First-principles data

tetragonal CuNa2SbS4 (I-42m) by HSEsol (remark: without LO-TO splitting) -> highest phonon wavenumber at q = 0 (without LO–TO splitting) 375 1/cm
C54 titanium digermanide, +1% biaxial strain parallel to (100) by r²SCAN (remark: without LO-TO splitting) -> highest phonon wavenumber at q = 0 (without LO–TO splitting) 297 1/cm
Mg2SnSiN4 (I-4) by r²SCAN (remark: without LO-TO splitting) -> highest phonon wavenumber at q = 0 (without LO–TO splitting) 787 1/cm
orthorhombic yttrium scandium aluminum nitride Y2ScAlN4 (Pmmm) by MACE-MPA-0+D3(BJ) (machine-learned potential) (remark: without LO-TO splitting) -> highest phonon wavenumber at q = 0 (without LO–TO splitting) 664 1/cm
monoclinic copper indium diselenide (Pm), 0.5 GPa by LDA (remark: without LO-TO splitting) -> highest phonon wavenumber at q = 0 (without LO–TO splitting) 228 1/cm [measured: CuInSe2 (I-42d) at ambient pressure: highest zone-centre phonon 212 cm⁻¹ (unpolarised far-infrared reflectivity)]
CrB-type VB (Cmcm), +2.4% biaxial strain in the (100) plane, other dimensions held by PBEsol (remark: without LO-TO splitting) -> highest phonon wavenumber at q = 0 (without LO–TO splitting) 731 1/cm
hexagonal MgPd2Zn3 intermetallic (P6/mmm) by PBEsol (remark: without LO-TO splitting) -> highest phonon wavenumber at q = 0 (without LO–TO splitting) 289 1/cm
orthorhombic MgCaSrAsP (Cmc21) by LDA (remark: without LO-TO splitting) -> highest phonon wavenumber at q = 0 (without LO–TO splitting) 316 1/cm
orthorhombic La2TaNb3Au4 intermetallic (C222), same cell size and shape as La2TaNb3Ir4 by PBEsol (remark: without LO-TO splitting) -> highest phonon wavenumber at q = 0 (without LO–TO splitting) 253 1/cm
CuAgZnGeS4 (I-4) by PBEsol (remark: without LO-TO splitting) -> highest phonon wavenumber at q = 0 (without LO–TO splitting) 362 1/cm
tetragonal LiNa2SbSe4 (I-4), same cell size and shape as Na2LiPSe4 by r²SCAN (remark: without LO-TO splitting) -> highest phonon wavenumber at q = 0 (without LO–TO splitting) 417 1/cm
tetragonal Al2CuNiPt2Ti2 (P-4m2) by PBEsol (remark: without LO-TO splitting) -> highest phonon wavenumber at q = 0 (without LO–TO splitting) 334 1/cm
monoclinic calcium lead chloride Ca2PbCl6 (C2/m) by rVV10 (remark: without LO-TO splitting) -> highest phonon wavenumber at q = 0 (without LO–TO splitting) 230 1/cm
orthorhombic VGa intermetallic (Cmcm), same cell size and shape as TaGa by r²SCAN (remark: without LO-TO splitting) -> highest phonon wavenumber at q = 0 (without LO–TO splitting) 258 1/cm
CaCuTeF (P4/nmm), -0.75% biaxial strain in the (001) plane by SevenNet-0 (machine-learned potential) (remark: without LO-TO splitting) -> highest phonon wavenumber at q = 0 (without LO–TO splitting) 266 1/cm
HfMoSe2Te2 (P-6m2) by r²SCAN+rVV10 (remark: without LO-TO splitting) -> highest phonon wavenumber at q = 0 (without LO–TO splitting) 319 1/cm
stannite HgCu2SiTe4, +0.8% uniaxial strain parallel to [100] by PET-OMat-S (machine-learned potential) (remark: without LO-TO splitting) -> highest phonon wavenumber at q = 0 (without LO–TO splitting) 333 1/cm
tetragonal oxygen difluoride (I41/amd), 2 GPa by rVV10 (remark: without LO-TO splitting) -> highest phonon wavenumber at q = 0 (without LO–TO splitting) 917 1/cm
trigonal SrScAu2Ga2 intermetallic (P-3m1) by r²SCAN (remark: without LO-TO splitting) -> highest phonon wavenumber at q = 0 (without LO–TO splitting) 219 1/cm
Au3Cu (Pm-3m), +2% biaxial strain in the (110) plane by HISS (remark: without LO-TO splitting) -> highest phonon wavenumber at q = 0 (without LO–TO splitting) 159 1/cm
trigonal Ta4CSb2P (P-3m1) by HSE06 (remark: without LO-TO splitting) -> highest phonon wavenumber at q = 0 (without LO–TO splitting) 586 1/cm
tetragonal barium lanthanum copper oxide BaLaCuO4 (I4mm), +1% biaxial strain parallel to (001) by r²SCAN (remark: without LO-TO splitting) -> highest phonon wavenumber at q = 0 (without LO–TO splitting) 536 1/cm
trigonal InLaPt2Al2 intermetallic (P-3m1) by HSE06 (remark: without LO-TO splitting) -> highest phonon wavenumber at q = 0 (without LO–TO splitting) 309 1/cm
rhombohedral AlGa3P3Sb (R3m) by r²SCAN (remark: without LO-TO splitting) -> highest phonon wavenumber at q = 0 (without LO–TO splitting) 448 1/cm
monoclinic PbLi2GeS3Se (Cm) by PBEsol (remark: without LO-TO splitting) -> highest phonon wavenumber at q = 0 (without LO–TO splitting) 383 1/cm
monoclinic V3Zn6Al2Ga intermetallic (C2/m), (001)-plane biaxial strain: -2.25%, cell clamped out of plane by PBEsol (remark: without LO-TO splitting) -> highest phonon wavenumber at q = 0 (without LO–TO splitting) 392 1/cm
rhombohedral Sn4SSe3 (R-3m), same cell size and shape as Pb4SSe3 by r²SCAN (remark: without LO-TO splitting) -> highest phonon wavenumber at q = 0 (without LO–TO splitting) 182 1/cm
tetragonal Ti2PtAg intermetallic (P4/mmm) by MACE-MPA-0 (machine-learned potential) (remark: without LO-TO splitting) -> highest phonon wavenumber at q = 0 (without LO–TO splitting) 226 1/cm
NbAu3 (P4/mmm) by PBEsol (remark: without LO-TO splitting) -> highest phonon wavenumber at q = 0 (without LO–TO splitting) 206 1/cm
rhombohedral titanium aluminum carbide Ti2AlC (R-3m), -0.5% biaxial strain parallel to (11-20) by PET-OMat-S (machine-learned potential) (remark: without LO-TO splitting) -> highest phonon wavenumber at q = 0 (without LO–TO splitting) 658 1/cm
tetragonal WPt2In intermetallic (P4/mmm) by PET-MAD-S 1.6 (machine-learned potential) (remark: without LO-TO splitting) -> highest phonon wavenumber at q = 0 (without LO–TO splitting) 165 1/cm
Y2La2ON3 (Pm) by PBEsol (remark: without LO-TO splitting) -> highest phonon wavenumber at q = 0 (without LO–TO splitting) 494 1/cm